[r2SCAN] K₆NaMg₇H₈F₁₃ (space group No. 99): V/N = 12.4 Å^3/atom
[r²SCANh] AgThNTe (space group No. 129): V/N = 22.1 Å^3/atom
[r²SCAN+rVV10] LiPtTe₂ (space group No. 164): V/N = 22.1 Å^3/atom
[r²SCAN+U] LiCuO2 (space group P63/m): V/N = 14.5 Å^3/atom
[r2SCAN] ScBeSi (space group P-6m2): V/N = 15.1 Å^3/atom
[r²SCAN+rVV10] Na3Ba2SrTi3Ta3O18 (space group P3m1): V/N = 12.3 Å^3/atom
[r2SCAN] LiRu7N (space group Imm2), no spin: V/N = 12.5 Å^3/atom
[r2SCAN] zinc-blende CdS (space group F-43m): V/N = 25.4 Å^3/atom; vs expt.: volume = 24.81 Å³/atom (diffraction)
[PBEsol] BaAg₈ (space group No. 44): V/N = 21.8 Å^3/atom
[r²SCAN+rVV10] Sr₃PbSeS₃ (space group No. 221): V/N = 27.8 Å^3/atom
[r²SCAN+rVV10] ZrN (space group P63/mmc): V/N = 12.0 Å^3/atom; vs expt.: ZrN (Fm-3m): volume = 11.99 Å³/atom (diffraction)
[r2SCAN] LaCu₃Au₂ (space group No. 191): V/N = 17.9 Å^3/atom
[r2SCAN] Zn₄Si (space group No. 164), no spin: V/N = 14.4 Å^3/atom
[r²SCAN+rVV10] Li₃Ti₈Co₈NiSn₃Sb₅ (space group No. 160): V/N = 15.0 Å^3/atom
[r²SCAN+rVV10] Ga₂GeSbAs (space group No. 44): V/N = 24.8 Å^3/atom
[r2SCAN] NaTiWCo₂As₃ (space group No. 156): V/N = 17.4 Å^3/atom
[r²SCAN+rVV10] Pt₂SnS₆ (space group No. 156): V/N = 20.4 Å^3/atom
[r2SCAN] Sc₂Si₃ (space group No. 43): V/N = 16.5 Å^3/atom
[r²SCAN+rVV10] PtSeS (space group F-43m): V/N = 21.9 Å^3/atom
[r2SCAN] GaAl6Sb7 (space group R3): V/N = 29.4 Å^3/atom
[r2SCAN] Cu₄Zn₃Sn (space group No. 229): V/N = 13.7 Å^3/atom
[HSE06+D3] Ag₂CdGeO₄ (space group No. 31): V/N = 14.7 Å^3/atom
[HSE06] α-rhombohedral boron: V/N = 7.2 Å^3/atom; vs expt.: volume = 7.32 Å³/atom (diffraction)
[r2SCAN] YScBe₂B₂ (space group No. 164): V/N = 12.8 Å^3/atom